wurtzite AlN (P63mc) by revPBE → theoretical band gap 4.21 eV [lab value: band gap 6.19 eV (7 K)]
Sn3SiO8 (Immm) by DFT-PBEsol → lattice constant a 6.168 Å, lattice constant b 6.557 Å, lattice constant c 6.574 Å
hcp La(0001) slab, 14.9 Å film by DFT-PBEsol → surface energy 0.87 J/m2
NaLiTa2O6 (R3) by DFT-PBEsol → density 6.758 g/cm³, mean distance to the nearest neighbour 1.981 Å, lattice constant a 5.278 Å, lattice constant c 14.90 Å, mean distance from Ta to its 3 nearest neighbours 1.914 Å